- monoclinic HfO2 [P21/c], (010) surface, 5.2 Å film: DFT (r2SCAN) calculated band gap 2.41 eV; vs observed: bulk HfO2 (P21/c): band gap 5.9 eV
- Fe5Co(010) [Cmmm, no. 65], film 8.0 angstroms in thickness: DFT (r2SCAN) magnetic moment 2.60 μB per atom